DFT results

With PET-OMat-S (machine-learned potential), we obtain for antiperovskite ZnCo3N a bulk modulus B0 of 189 GPa.
Calculations on In2CaSi2O8 in #165 with MACE-MPA-0 (machine-learned potential) yield a bulk modulus B0 of 83 GPa.
Calculations on Ag4NaSb2 in #166 with PET-OMAD-S (machine-learned potential) yield a bulk modulus B0 of 43 GPa.
With PBEsol, we obtain for SnSiO4 in #216 a bulk modulus B0 of 109 GPa.
Calculations on Zn2GaAl3O8 in Cm with SevenNet-l3i5 (machine-learned potential) yield a bulk modulus B0 of 183 GPa.
With PET-OMat-S (machine-learned potential), we obtain for Al2GaP2As in #44 a bulk modulus B0 of 74 GPa.
With SevenNet-0 (machine-learned potential), we obtain for Pb4AuPd3K4 in #21 a bulk modulus B0 of 29 GPa.
Calculations on 4H-Ge in #194 with PET-MAD-S 1.6 (machine-learned potential) yield a bulk modulus B0 of 60 GPa. Experimentally, Ge (diamond cubic, Fd-3m) has a bulk modulus of 75.8 GPa.
Calculations on TiO2 in #136 (on the lattice of SnO2) with PBEsol yield a bulk modulus B0 of 87 GPa. In the lab, unstrained TiO2 (rutile, P42/mnm) shows a bulk modulus of 210.6 GPa (298 K, Reuss value from single-crystal elastic constants).
Calculations on In2SeS in #156 with MACE-MPA-0+D3(BJ) (machine-learned potential) yield a bulk modulus B0 of 29 GPa.
With PBEsol, we obtain for fluorite-type In2Au a bulk modulus B0 of 71 GPa.
Calculations on Ru2NbTi in #123 with PBEsol yield a bulk modulus B0 of 246 GPa.